NiB2O4 [C2/c], spins 90° spiral | HSE06 | maximum local spin moment: 1.738 Bohr magnetons | ΔE with respect to the FM-start solution: 0.232 meV per Ni atom
NiLi2CuO4 [P2/m] | HSE06 | maximum local spin moment: 0.979 Bohr magnetons
MgPbMn2Te4 [R3m] | LDA (remark: not the ground state) | maximum local spin moment: 4.714 Bohr magnetons
FeSbO4 [I4_1md] | HSE06 (remark: doubtful: a missing or small moment may come from starting with too little spin, or none) | maximum local spin moment: 2.859 Bohr magnetons
NbMnFeGa [P-43m], cell parameters taken from VMnFeGa | HISS (remark: doubtful: the cells may be in different spin or electronic states, so their differences needn't come from the stated change) | maximum local spin moment: 3.695 Bohr magnetons
TiWRuCo3 [R3m] | PBEsol (remark: doubtful) | maximum local spin moment: 0.078 Bohr magnetons
UPd2Si2 [I4/mmm], biaxially strained by +1.2% in the (001) plane | HSE06 (remark: doubtful: the result may have an error that comes from the set-up or the analysis) | maximum local spin moment: 2.443 Bohr magnetons [measured: UPd2Si2 (I4/mmm): ordered moment 2.2 μB (for U, give or take 0.1, at 5 K, by neutron diffraction, on a single crystal)]
Ba2MnB2O6 [C2/m], spins alternating (110) planes | HSE06 | maximum local spin moment: 4.596 Bohr magnetons
H4NiNBr3 [P6_3] | PBEsol | maximum local spin moment: 1.341 Bohr magnetons
TiHf2VO8 [C222], biaxially strained by -1% in the (100) plane | HSE06 | maximum local spin moment: 0.874 Bohr magnetons
In2Ga2ZnCuO8 [Pm], +2% axial strain in the [010] direction | HSE06 | maximum local spin moment: 0.770 Bohr magnetons
Ca2MnCrF10 [P-1], at 6 gigapascals | OFR2 | maximum local spin moment: 3.622 Bohr magnetons
Mn5HgS4Se2 [P3m1] | r2SCAN | maximum local spin moment: 4.494 Bohr magnetons
NiRe2O8 [P-3], spins up-up-down | r2SCAN+rVV10 | maximum local spin moment: 1.694 Bohr magnetons | ΔE with respect to the FM-start solution: 0.001 meV per Ni atom
Rb3MnO4 [I-42m], at 1 gigapascals | r2SCAN | maximum local spin moment: 1.694 Bohr magnetons
MgVO3 [Cmcm] | WC | maximum local spin moment: 0.967 Bohr magnetons